digallium pentatelluride (space group I4/m, No. 87) by r2SCAN+rVV10 -> density 5.87 g/cm³, energy above the convex hull of competing phases -15 meV per atom, cohesive energy Ec 2.94 eV atom⁻¹ [observed: density 5.85 g/cm³ (tetragonal, single crystal, directly measured density)]
chalcopyrite CaGeN2 by G0W0 with spin-orbit coupling -> calculated band-gap energy 4.3 eV
Hg2Zn2Te3Se (space group C2) by AMSET without the carriers' screening of phonons (r2SCAN's bands fitted to HSE06's, with spin-orbit coupling) -> Seebeck coefficient calculated with AMSET at 900 K and an electron concentration of 10¹⁹ cm⁻³ -141 uV/K, Fröhlich scattering rate for electrons in the pristine material at 900 K 88.2 per ps, ratio of POP to total scattering rate for electrons in the pristine crystal at T = 900 K 95 %
Ag2ZnIn2S5 (space group Cm, No. 8) by AMSET without the carriers' screening of phonons (r2SCAN's bands fitted to HSE06's, with spin-orbit coupling) -> Fröhlich scattering fraction for holes in the impurity-free crystal at 900 K 90 %, best-to-worst-axis S²σ ratio at 900 K from AMSET, at the hole concentration that maximises the best-axis S²σ 36.8, p-type PF_max (AMSET, best axis, 900 K) 11.1 μW/(cm K²), AMSET electrical conductivity at 900 K for a hole concentration of 10¹⁹ cm⁻³ 7 S/cm, hole mobility at p = 10¹⁹ cm⁻³ and 900 K (AMSET) 4 cm2/V·s
Na2Mg5Ga3 (space group I4/mmm, No. 139) by DFT (r2SCAN) -> calculated band-gap energy 0.0 eV
ordered Mg0.5Cd0.5Te (space group I-42d, No. 122), temperature: 300 by DFT (r2SCAN) -> κL along c at 300 K (r2SCAN-BTE) 5.09 W/m·K
AgCdInS3 (space group Cm, No. 8) by derived from AMSET without the carriers' screening of phonons (r2SCAN's bands fitted to HSE06's, with spin-orbit coupling), and from the phonons' Boltzmann equation (r2SCAN+rVV10) -> figure of merit zT at 600 K and optimal hole doping, with κl scaled from its 300 K value 0.68
PaVO5 (space group Pbcm, No. 57) by hybrid DFT (HSE06) -> calculated band-gap energy 3.2 eV
cubic zinc telluride by a photodiode's simulation (drift-diffusion, with HSE06's gap and AMSET on r2SCAN's bands) (remark: for evenly absorbed light, since the calculation absorbs none) -> photodiode cut-off frequency 35.11 GHz, J_sat 8492.6 A/cm²
HfRuGa (space group P-62m, No. 189), (11-21) slab by DFT (r2SCAN) -> surface energy σ 1.9 J/m²
Ba12Pt5Ag (space group C2/m, No. 12) by r2SCAN+rVV10 -> V/N 45 Å^3/atom
Nd2Te4O11 (space group C2/c) by hybrid DFT (HSE06) (remark: 4f levels left out) -> calculated band-gap energy 4.8 eV
2H-MoSe2 (space group P63/mmc) by hybrid DFT (HSE06) -> calculated band-gap energy 1.4 eV [observed: band gap 1.2 eV (single crystal, optical absorption)]
calcium tellurate (space group Pbcn, No. 60) by r2SCANh -> formation energy per atom -2.0 eV atom⁻¹
SmPdSb2 (space group P4/nmm, No. 129) by DFT (r2SCAN) -> formation energy per atom -0.9 eV atom⁻¹
ScV2O6 (space group Cm, No. 8) by r2SCAN+U with independent particles and r2SCAN+U's gap -> polarization anisotropy of the absorption onset 0.06 eV, electronic contribution to the relative permittivity at the independent-particle level 5.40, α(589 nm) 4.08 per μm, maximum theoretical power conversion efficiency (PCE) of a solar absorber layer 30 nm thick 2.34 %
hexagonal HoInO3, (11-20) slab by r2SCAN+rVV10 (remark: 4f levels left out) -> ionisation energy 6.0 eV
ScAl2 (space group I41/amd) by DFT (r2SCAN) -> net magnetic moment μ 0.0 μB per atom
manganotapiolite (manganese tantalate) by r2SCAN+U -> density 8.00 g/cm³, energy above the convex hull of competing phases 10 meV per atom [observed: MnTa2O6 (tantalite, Pbcn): density 8.1 g/cm³]
chalcopyrite AgGaSe2 (space group I-42d) by strained cells' levels (r2SCAN, without spin-orbit coupling) -> hole deformation potential 2.5 eV
ordered ZnTe0.5S0.5 (space group Cm, No. 8) by AMSET without the carriers' screening of phonons (r2SCAN's bands fitted to HSE06's, with spin-orbit coupling) -> ratio of POP to total scattering rate for electrons in the pristine crystal at T = 300 K 97 %, AMSET peak σS² along the most favourable axis divided by σS² along the least favourable axis at equal n-type doping and 300 K 1.0, maximum n-type power factor along the best axis at 300 K (AMSET) 3.1 μW/(cm K²), electron conductivity σn at 300 K (10¹⁹ electrons/cm³, AMSET) 283 S/cm, AMSET-calculated mobility at 300 K for an electron concentration of 10¹⁹ cm⁻³ 177 cm2/V·s
AgCdAlTe3 (space group I-42d, No. 122) by DFT (r2SCAN) -> bulk modulus 45 GPa
ordered MgSe0.75S0.25 (space group P-43m, No. 215), (110) slab by r2SCAN+rVV10 -> surface energy σ 0.7 J/m²
AgMg2InTe4 (space group I-42m, No. 121) by MPB, on r2SCAN+rVV10 with the gap of HSE06 -> minimum center-to-center spacing of two waveguides at a wavelength of 1550 nm 1517 nm
Rb3O (space group P6_3/mcm, No. 193) by r2SCAN, from the optical spectrum -> Drude plasma frequency 1.95 eV
NbNi4 (space group I4/m) by DFT (r2SCAN) -> ratio of the second-largest to the largest principal plasma energy 0.96, solar absorptance αs (flat surface) 39 %, visible light transmittance of a film 10 nm thick 14 %, localized surface plasmon resonance quality factor −ε1/ε2 at 633 nm 0.00, reflectance R at λ = 633 nm 59 %, polarization-dependent reflectance difference (633 nm) 1 points
FeGa2O4 (space group Imma, No. 74) by DFT (r2SCAN) -> V/N 10 Å^3/atom
strontium zinc silicate (space group P-42_1m, No. 113) by DFT (r2SCAN) -> V/N 14 Å^3/atom
Cu2Zn3(AsO4)4 (space group P1, No. 1) by derived from AMSET without the carriers' screening of phonons (r2SCAN's bands fitted to HSE06's, with spin-orbit coupling), and from the phonons' Boltzmann equation (r2SCAN+U) -> ZT_max (n-type, T = 900 K, κph scaled from 300 K) 0.0398
V2AlC MAX phase (space group P63/mmc) by r2SCAN+rVV10 -> formation energy per atom -0.6 eV atom⁻¹ [observed: formation enthalpy -188.3 kJ/mol (298 K, from measured equilibrium temperature)]
La3InO6 (space group Cmc2_1, No. 36) by AMSET without the carriers' screening of phonons (r2SCAN's bands fitted to HSE06's, with spin-orbit coupling) -> AMSET electron drift mobility at T = 900 K 5 cm2/V·s, n-type PF_max at 900 K calculated with AMSET 1.8 μW/(cm K²), Seebeck coefficient calculated with AMSET at 900 K and an electron concentration of 10¹⁹ cm⁻³ -340 uV/K, peak n-type ZT at 900 K with an assumed lattice thermal conductivity 0.14, AMSET electron mobility along the second-best axis at 900 K 5 cm2/V·s, Fröhlich scattering rate for electrons in the pristine material at 900 K 579.1 per ps
TmMnGe (space group Pnma, No. 62) by r2SCAN, Reuss's bound at 300 K -> bulk modulus in the Reuss approximation at T = 300 K from the r2SCAN meta-GGA 83.5 GPa